DFT results

C5 Si3 Zr2 (space group R3m) by MACE-MPA-0 (machine-learned potential) (remark: without LO-TO splitting) => highest phonon wavenumber at q = 0 (without LO–TO splitting) 770 1/cm
yttrium tantalate (space group P-4m2) by SevenNet-l3i5 (machine-learned potential) (remark: without LO-TO splitting) => highest phonon wavenumber at q = 0 (without LO–TO splitting) 653 1/cm [observed: YTaO4 (M fergusonite (monoclinic)): highest zone-centre phonon = 825 cm⁻¹ (Raman-active modes only, Raman spectroscopy)]
Ag3 Mg1 (space group P63/mmc) by PBE (remark: without LO-TO splitting) => highest phonon wavenumber at q = 0 (without LO–TO splitting) 211 1/cm
vanadium disulfide, 2D slab, biaxial strain ε_∥ = +3% by r2SCAN (remark: without LO-TO splitting) => highest phonon wavenumber at q = 0 (without LO–TO splitting) 420 1/cm
ordered Sn0.5Ge0.5S0.25Se0.75 (space group R-3m) by PET-MAD-S 1.6 (machine-learned potential) (remark: without LO-TO splitting) => highest phonon wavenumber at q = 0 (without LO–TO splitting) 223 1/cm
Li1 S2 Sc1 (space group R-3m) by r2SCAN (remark: without LO-TO splitting) => highest phonon wavenumber at q = 0 (without LO–TO splitting) 372 1/cm
RhSn (space group P63/mmc) by PBE (remark: without LO-TO splitting) => highest phonon wavenumber at q = 0 (without LO–TO splitting) 196 1/cm
As4 Si3 (space group I-43d) by PBE (remark: without LO-TO splitting) => highest phonon wavenumber at q = 0 (without LO–TO splitting) 379 1/cm
cubic strontium stannate (space group Pm-3m), +2% [001] uniaxial strain by PBE (remark: without LO-TO splitting) => highest phonon wavenumber at q = 0 (without LO–TO splitting) 664 1/cm
B2 CuPd, -1% (001) biaxial strain by AM05 (remark: without LO-TO splitting) => highest phonon wavenumber at q = 0 (without LO–TO splitting) 236 1/cm
rutile SnO2 (space group P42/mnm), +1.5% biaxial strain in the (001) plane by PBE (remark: without LO-TO splitting) => highest phonon wavenumber at q = 0 (without LO–TO splitting) 680 1/cm [observed: unstrained SnO2 (rutile, P42/mnm): highest zone-centre phonon = 776 cm⁻¹ (B2g Raman)]
C2 K2 Pd1 (space group P-3m1) by PBEsol (remark: without LO-TO splitting) => highest phonon wavenumber at q = 0 (without LO–TO splitting) 1849 1/cm [observed: highest zone-centre phonon = 1850 cm⁻¹ (powder, Raman)]
indium antimonide by r2SCAN (remark: without LO-TO splitting) => highest phonon wavenumber at q = 0 (without LO–TO splitting) 174 1/cm [observed: highest zone-centre phonon = 179.6 cm⁻¹ (zincblende, 300 K, polarized micro-Raman)]
tetradymite-type Sb2SeTe2 (space group R-3m), +3.6% [0001] uniaxial strain by PET-MAD-S 1.6+D3(BJ) (machine-learned potential) (remark: without LO-TO splitting) => highest phonon wavenumber at q = 0 (without LO–TO splitting) 189 1/cm [observed: unstrained Sb2SeTe2 (rhombohedral tetradymite-type, R-3m): highest zone-centre phonon = 168 cm⁻¹ (300 K, polarised micro-Raman)]
ordered CoGe0.4Si0.6 (space group P4/mmm) by SevenNet-l3i5 (machine-learned potential) (remark: without LO-TO splitting) => highest phonon wavenumber at q = 0 (without LO–TO splitting) 337 1/cm
WC-type tantalum nitride, +0.5% (0001) biaxial strain by CHGNet 0.3.0 (machine-learned potential) (remark: without LO-TO splitting) => highest phonon wavenumber at q = 0 (without LO–TO splitting) 545 1/cm
gallium phosphide, lattice parameters set to InP values by PET-OMat-S (machine-learned potential) (remark: without LO-TO splitting) => highest phonon wavenumber at q = 0 (without LO–TO splitting) 256 1/cm [observed: unstrained GaP (zinc blende, F-43m): highest zone-centre phonon = 367 cm⁻¹ (Raman spectroscopy)]
Mo1 P2 V1 (space group P3m1) by PET-OMat-S (machine-learned potential) (remark: without LO-TO splitting) => highest phonon wavenumber at q = 0 (without LO–TO splitting) 450 1/cm
rutile FeF2 (space group P42/mnm), +0.5% uniaxial strain along [001] by PBE (remark: doubtful; without LO-TO splitting) => highest phonon wavenumber at q = 0 (without LO–TO splitting) 470 1/cm [observed: unstrained FeF2 (P42/mnm): highest zone-centre phonon = 494 cm⁻¹ (Raman)]
Mg1 Pb1 S1 Se1 (space group P4/mmm) by PET-OMat-S (machine-learned potential) (remark: without LO-TO splitting) => highest phonon wavenumber at q = 0 (without LO–TO splitting) 147 1/cm
Li1 P1 Te2 (space group R3m) by PET-MAD-S 1.6 (machine-learned potential) (remark: without LO-TO splitting) => highest phonon wavenumber at q = 0 (without LO–TO splitting) 342 1/cm
Hf1 Nb1 O4 (space group Cmmm) by SevenNet-0 (machine-learned potential) (remark: without LO-TO splitting) => highest phonon wavenumber at q = 0 (without LO–TO splitting) 650 1/cm
Al1 As1 Bi1 In1 (space group Pmm2) by PET-MAD-S 1.6 (machine-learned potential) (remark: without LO-TO splitting) => highest phonon wavenumber at q = 0 (without LO–TO splitting) 313 1/cm
Co1 Nb1 Pb1 (space group F-43m), +4.5% (110) biaxial strain by PBE (remark: without LO-TO splitting) => highest phonon wavenumber at q = 0 (without LO–TO splitting) 221 1/cm